DFT results

Task: estimate the r2SCAN+rVV10 result for CaGeO<sub>3</sub> (R-3).
Answer: computed lowest direct bandgap 5.128 eV

Q: What does DFT-HSE06 give for Ca<sub>3</sub>P<sub>2</sub>O<sub>8</sub> (C2/m)?
A: The computed lowest direct bandgap is 7.491 eV.

Task: estimate the rVV10 result for W<sub>4</sub>S<sub>3</sub>Se<sub>5</sub> (P3m1) ((0001) plane strained biaxially by +2.4%) (remark: doubtful: the gap is so narrow that the bands may be crossed or inverted).
Answer: computed lowest direct bandgap 0.329 eV

Task: estimate the DFT-HSE06 result for SnOsBe (I4mm).
Answer: computed lowest direct bandgap 1.593 eV

Q: What does GW (G0W0@r2SCAN) give for AlGaSc<sub>2</sub>N<sub>4</sub> (P2/m) (uniaxially strained by +2% along [100]) (remark: doubtful: the result may have an error that comes from the set-up or the analysis)?
A: The computed lowest direct bandgap is 2.474 eV.

Task: estimate the GW (G0W0@PBE) result for Ba2BeN2 (I4/mmm).
Answer: computed lowest direct bandgap 1.665 eV

Q: What does DD-r2SCANH give for Ga5AlSb6 (P3m1)?
A: The computed lowest direct bandgap is 0.761 eV.

Q: What does DFT-HSE06 give for Sn<sub>2</sub>Pb<sub>3</sub>SeTe<sub>4</sub> (R-3m) ((11-20) plane strained biaxially by +1.6%)?
A: The computed lowest direct bandgap is 0.704 eV, the energy difference ΔE with respect to the unstrained lattice is 4.464 meV per atom and the average in-plane stress (σ<sub>xx</sub> + σ<sub>yy</sub>)/2 (tensile > 0) is 1.335 GPa.

Q: What does DFT (LDA) give for 10H-SiC (P3m1) (uniaxially strained by +1% along [0001])?
A: The computed lowest direct bandgap is 3.061 eV.
When unstrained SiC (cubic, F-43m) is measured, the smallest direct gap is 6.0 eV (300 K).

Q: What does HSE06+D3(BJ) give for AsS<sub>2</sub> (C2/m)?
A: The computed lowest direct bandgap is 1.697 eV.

Q: What does optB86b-vdW give for Ge<sub>7</sub>Si<sub>3</sub> (R3m) ((11-20) plane strained biaxially by +2.4%) (remark: doubtful: the gap is so narrow that the bands may be crossed or inverted)?
A: The computed lowest direct bandgap is 0.189 eV.

Q: What does r2SCAN0 give for antifluorite Mg<sub>2</sub>Si ((110) plane strained biaxially by +3%)?
A: The computed lowest direct bandgap is 2.951 eV.
In the lab, unstrained Mg2Si (fluorite, Fm-3m) shows a smallest direct gap of 2.1 eV (Γ15 to Γ1 transition, from optical spectra).

Task: estimate the DFT-HSE06 result for Cu<sub>2</sub>SrSiS<sub>4</sub> (I-42m) ((001) plane strained biaxially by +1.2%).
Answer: computed lowest direct bandgap 2.475 eV, energy difference ΔE with respect to the unstrained lattice 1.250 meV per atom and average in-plane stress (σ<sub>xx</sub> + σ<sub>yy</sub>)/2 (tensile > 0) 0.870 GPa
When unstrained Cu2SrSiS4 (P31) is measured, the smallest direct gap is 3.4 eV (powder, diffuse reflectance).

Q: What does DFT-HSE06 give for Mg<sub>2</sub>BaS<sub>3</sub> (Immm)?
A: The computed lowest direct bandgap is 3.346 eV.

Task: estimate the DFT-HSE06 result for InNaRb<sub>2</sub>F<sub>6</sub> (I4/m) ((110) plane strained biaxially by +2.4%).
Answer: computed lowest direct bandgap 7.630 eV

Task: estimate the HSE12s result for B<sub>2</sub>AsSb (R3m) (uniaxially strained by -3% along [1-100]).
Answer: computed lowest direct bandgap 2.107 eV

Task: estimate the DFT-HSE06 result for AlZnPS (R3m).
Answer: computed lowest direct bandgap 3.142 eV

Task: estimate the N12-SX result for Al<sub>2</sub>RbCsS<sub>4</sub> (C2) (uniaxially strained by -2% along [010]).
Answer: computed lowest direct bandgap 4.594 eV

Q: What does DFT-HSE06 give for Ga2AlAs3 (P3m1) (at 1 GPa)?
A: The computed lowest direct bandgap is 1.769 eV.

Q: What does DFT-HSE06 give for BeCN<sub>2</sub> (I-4m2) (uniaxially strained by -2% along [001])?
A: The computed lowest direct bandgap is 5.551 eV.

Task: estimate the MS-PBEl result for ZrPt<sub>4</sub>S<sub>5</sub>Se<sub>5</sub> (P3m1).
Answer: computed lowest direct bandgap 0.859 eV

Task: estimate the DFT-HSE06 result for Al<sub>4</sub>GaInN<sub>3</sub>P<sub>3</sub> (Cm) (uniaxially strained by -1.5% along [100]).
Answer: computed lowest direct bandgap 1.331 eV, energy difference ΔE with respect to the unstrained lattice 1.906 meV per atom and stress along the uniaxial loading direction (positive for tension) -2.569 GPa

Q: What does BEEF-vdW give for GaN (+1.5% shear deformation between [0001] and [1-100])?
A: The computed lowest direct bandgap is 1.699 eV.
Experiment gives unstrained GaN (wurtzite, P63mc) a band gap of 3.4 eV (optical).

Task: estimate the HISS result for GaIn<sub>2</sub>AsSb<sub>2</sub> (P-4m2) (8 GPa).
Answer: computed lowest direct bandgap 1.086 eV